compound  symmetry  system  measured  theory  remark  result
NaSrLaBr6  P3  neutral Br vacancy (next to 8 Br, 1 La, 1 Na and 2 Sr), 27-atom cell  -  DD-PBE0  -  computed widest gap near the Fermi level 4.345 eV; net spin moment of the cell 1 μB; largest spin moment on one atom 0.325 μB
Na3FeF6  P21/c  neutral H interstitial, 40-atom cell  -  HSE  -  computed widest gap near the Fermi level 2.058 eV; computed gap between filled and empty levels 0.632 eV; net spin moment of the cell 19 μB; largest spin moment on one atom 4.266 μB
Al2AsSb  I-42d  -  -  HISS  -  computed widest gap near the Fermi level 2.098 eV; computed gap between filled and empty levels 2.098 eV
fergusonite YNbO4  -  Al dopant on a Nb site, 1 in 4  undoped YNbO4 (monoclinic fergusonite, C2/c): band gap = 4.56 eV (powder, 300 K, diffuse reflectance)  DD-r2SCANH  -  computed widest gap near the Fermi level 2.980 eV; computed gap between filled and empty levels 2.798 eV; net spin moment of the cell 2 μB; largest spin moment on one atom 0.707 μB
MgZn2Te3  Cmc2_1  -  -  HSE  -  computed widest gap near the Fermi level 2.396 eV; computed gap between filled and empty levels 2.396 eV
thortveitite-type Sc2Ge2O7  -  C dopant on a Ge site, 1 in 6  -  optB88-vdW  -  computed widest gap near the Fermi level 3.923 eV; computed gap between filled and empty levels 3.923 eV
MgZn6O7  Cm  Ag dopant on a Zn site (site 3 of 6), 1 in 18  -  HSE  doubtful  computed widest gap near the Fermi level 1.185 eV
InGa2AlAs4  I-4  -  -  WC  -  computed widest gap near the Fermi level 0.610 eV; computed gap between filled and empty levels 0.610 eV
MgZn3Te4  Amm2  -  MgZn3Te4 (alloy, F-43m): band gap = 2.4 eV (UV-vis-NIR transmittance)  HSE  -  computed widest gap near the Fermi level 2.174 eV; computed gap between filled and empty levels 2.174 eV
La3MnGaS7  P6_3  neutral O interstitial, 24-atom cell  -  r²SCAN  not the ground state  computed widest gap near the Fermi level 1.449 eV; computed gap between filled and empty levels 1.449 eV
Ga7AsSb6  Imm2  -  -  HSE  -  computed widest gap near the Fermi level 0.658 eV; computed gap between filled and empty levels 0.658 eV
Pd3V2S8  -  P dopant on a S site (3-fold site) in a sheet, 12.5% P  -  HSE  doubtful: the cells may differ in a second way, such as a distortion that only some of them made, so their differences needn't come from the stated change  computed widest gap near the Fermi level 1.732 eV; computed gap between filled and empty levels 0.000 eV